{"compound": "TaNbW₁₂", "space_group": "Cmmm", "method": "GFN1-xTB (tight binding)", "volume per atom [A^3/atom]": 16.9}
{"compound": "chalcopyrite CuInSe₂", "space_group": "I4̄2d", "method": "MACE-MPA-0 (machine-learned potential)", "volume per atom [A^3/atom]": 25.4, "lab value": "volume 24.24 Å³/atom (diffraction)"}
{"compound": "Cs3K3ZnSe4", "space_group": "P63mc", "method": "DFT (PBE)", "volume per atom [A^3/atom]": 37.8}
{"compound": "Zr2CS MAX phase", "space_group": "P63/mmc", "system": "neutral H interstitial, 32-atom cell", "method": "DFT (r2SCAN)", "density of states N(E) averaged over approximately E_F ± 0.4 eV [states/eV per atom]": 0.235}